We ran DFT-PBEsol on the (110) facet of Al2NiPt (Pmmm, no. 47) (slab thickness = 6.4 Å) and found that its E_vac − EF is 4.67 eV.

We ran DFT-PBE on the (100) facet of AuNa2 (I4/mcm, no. 140) (slab thickness = 11.1 Å) and found that its E_vac − EF is 2.45 eV.

We ran DFT-PBEsol on a (111) film of Pt3Ti (thickness ≈ 9 Å, Ni substituted for the outermost Pt) and found that its E_vac − EF is 4.74 eV.

When the (100) facet of FeCl2 (P42/mnm, no. 136) (slab thickness = 11.9 Å) is calculated with DFT-PBE (remark: not the ground state), the E_vac − EF is 5.60 eV.

When the (010) facet of NiCoFe (Imm2, no. 44) (slab thickness = 5.3 Å) is calculated with DFT-PBEsol, the E_vac − EF is 4.77 eV.

We ran DFT-PBE on a (010) film of Pt3Sc2Si2 (thickness ≈ 9 Å, Zr substituted for the outermost Sc) and found that its E_vac − EF is 4.07 eV.

When a (0001) film of IrMn3 (thickness ≈ 8 Å, Mg substituted for the outermost Mn) is calculated with vdW-DF-cx, the E_vac − EF is 3.81 eV.

When the (001) facet of B20 AlPd (slab thickness = 9.8 Å) is calculated with RPBE, the E_vac − EF is 4.17 eV.

We ran DFT-PBE on the (11-20) facet of WHfN2 (P-6m2, no. 187) (slab thickness = 7.3 Å) and found that its E_vac − EF is 3.01 eV.

When the (111) surface of fluorite-type CoSi2 (Fm-3m) (15.3 Å film) is calculated with DFT-PBE, the E_vac − EF is 5.09 eV. As measured, CoSi2 (Fm-3m) has a work function of 4.4 eV (approximate mid-value of reported values).

We ran DFT-PBEsol on the (100) facet of CoLiAs (P4/nmm, no. 129) (slab thickness = 9.4 Å) and found that its E_vac − EF is 4.26 eV.

We ran DFT-PBE on the (001) facet of C49 ZrSi2 (slab thickness = 9.2 Å) and found that its E_vac − EF is 4.30 eV. Experimentally, ZrSi2 (Cmcm) has a work function of 3.8 eV (298 K).

When the (010) facet of WTa (Cmmm, no. 65) (slab thickness = 11.6 Å) is calculated with DFT-PBE, the E_vac − EF is 4.78 eV.

We ran r2SCAN+rVV10 on the (001) facet of Pt3Li2B (P4332, no. 212) (slab thickness = 10.1 Å) and found that its E_vac − EF is 4.39 eV.

We ran DFT-PBEsol on the (001) facet of cubic TaC (slab thickness = 11.1 Å) and found that its E_vac − EF is 3.69 eV. As measured, the (001) surface of TaC (Fm-3m) has a work function of 4.3 eV ((001) face, experiment quoted from Aizawa).

We ran DFT-PBE on the (11-20) facet of Al2Ni3Ti (P-3m1, no. 164) (slab thickness = 8.2 Å) and found that its E_vac − EF is 4.49 eV.

We ran DFT-PBEsol on the (100) facet of WTaSi4 (C2/m, no. 12) (slab thickness = 16.0 Å) and found that its E_vac − EF is 4.30 eV.

We ran DFT (LDA) on a sheet of ReMoS4 (C2/m, no. 12) (2-layer slab) and found that its E_vac − EF is 4.67 eV.

We ran DFT (LDA) on the (110) facet of Ga2CoRu (P4/mmm, no. 123) (slab thickness = 6.2 Å) and found that its E_vac − EF is 5.11 eV.

We ran DFT-PBE on the (10-10) surface of MnNbP2 (P-3m1) (11.5 Å film) and found that its E_vac − EF is 4.94 eV.

When the (100) facet of ordered Ta0.5Nb0.5N (Imm2, no. 44) (slab thickness = 10.1 Å) is calculated with DFT-PBEsol, the E_vac − EF is 4.82 eV.

We ran DFT-PBE on the (111) facet of Pt (Fm-3m, no. 225) (slab thickness = 6.8 Å) and found that its E_vac − EF is 5.73 eV. When it is measured, the work function is 5.7 eV (fcc, (111) face).

We ran DFT-r2SCAN on the (100) facet of Ni2CoSi6 (Immm, no. 71) (slab thickness = 3.8 Å) and found that its E_vac − EF is 4.72 eV.

We ran DFT-PBE on the (110) facet of PtLi2Sb (F-43m, no. 216) (slab thickness = 6.7 Å) and found that its E_vac − EF is 4.04 eV.